Calculated properties

* La2MnNbO6 in P21/c: r2SCAN+U ΔE_f -3.21 eV per atom
* CuAu₃S₂ in R-3m: r2SCAN+rVV10 ΔE_f -0.05 eV per atom
* Be₂VN₃ in Cc: DFT (r2SCAN) ΔE_f -1.07 eV per atom
* K₂GeTeO₆ in R3: r2SCAN+rVV10 ΔE_f -1.71 eV per atom
* KNaLaTaO₅ in P4/nmm: r2SCANh ΔE_f -3.01 eV per atom
* MnIrP in Pnma: DFT (PBE) ΔE_f -0.45 eV per atom
* LiBF4 in I-4: DFT (r2SCAN) ΔE_f -3.16 eV per atom; vs expt.: LiBF4 (P3121): formation enthalpy -1839 kJ/mol (298 K, reaction calorimetry)
* (POCl₃)₂(Cl₂) in P-1: r2SCAN+D4 ΔE_f -1.06 eV per atom
* barium manganese trioxide in P6₃cm: r2SCAN+U ΔE_f -2.54 eV per atom
* ZrNbI₄Br in P-1: r2SCAN+D4 ΔE_f -0.98 eV per atom
* MnFeCo₂ in P4/mmm: DFT (r2SCAN) ΔE_f -0.20 eV per atom
* Be8SiAs4 in I4/m: DFT (r2SCAN) ΔE_f -0.05 eV per atom
* RhAsO₄ in I4₁md: r2SCAN+rVV10 ΔE_f -1.18 eV per atom
* tantalum monoarsenide in I4₁md: DFT (PBE) ΔE_f -0.55 eV per atom
* LuBiO₂Se in P2₁/m: HSE06+D3 ΔE_f -2.11 eV per atom
* YCuGa in P6₃/mmc: DFT (r2SCAN) ΔE_f -0.56 eV per atom
* HfSeS in R3m: DFT (r2SCAN) ΔE_f -1.67 eV per atom
* Rb₅I₃BrCl in R3m: r2SCAN+rVV10 ΔE_f -1.86 eV per atom
* Rb₅I₄Br in Amm2: r2SCAN+rVV10 ΔE_f -1.72 eV per atom
* EuGa2 in Imma: DFT (PBE) ΔE_f -0.58 eV per atom
* barium metaborate in R-3c: r2SCAN+rVV10 ΔE_f -2.92 eV per atom
* LuPdGe2 in Immm: DFT (r2SCAN) ΔE_f -0.69 eV per atom
* LuOCl in P63mc: r2SCAN+rVV10 ΔE_f -3.46 eV per atom; vs expt.: LuOCl (R-3m): formation enthalpy -3.375 eV/atom (powder, average of published experimental values)
* LiAlO2 in I41/amd: DFT (PBE) ΔE_f -2.67 eV per atom; vs expt.: LiAlO2 (phase not stated): formation enthalpy -1190 kJ/mol (298 K)
* (C₄H₈S₂)(C₂I₂) in C2/m: r2SCAN+D4 ΔE_f 0.13 eV per atom
* lanthanum oxytelluride in P-3m1: DFT (PBE) ΔE_f -2.90 eV per atom
* Mn₂CrTe₃ in P6₃22: r2SCAN+rVV10 ΔE_f -0.47 eV per atom
* rock-salt gadolinium(III) nitride: DFT (r2SCAN) ΔE_f -1.78 eV per atom; vs expt.: formation enthalpy -331 kJ/mol, or -1.72 eV/atom (rock salt)
* Pd₄Sn₇Bi in R3m: DFT (r2SCAN) ΔE_f -0.31 eV per atom
* LiAlTe2 in Pna21: r2SCAN+rVV10 ΔE_f -0.82 eV per atom
* Ba2NiTaO6 in Fm-3m: DFT (r2SCAN) ΔE_f -2.71 eV per atom
* AgBiCdO4 in P2/m, no spin: r2SCAN+rVV10 ΔE_f -0.83 eV per atom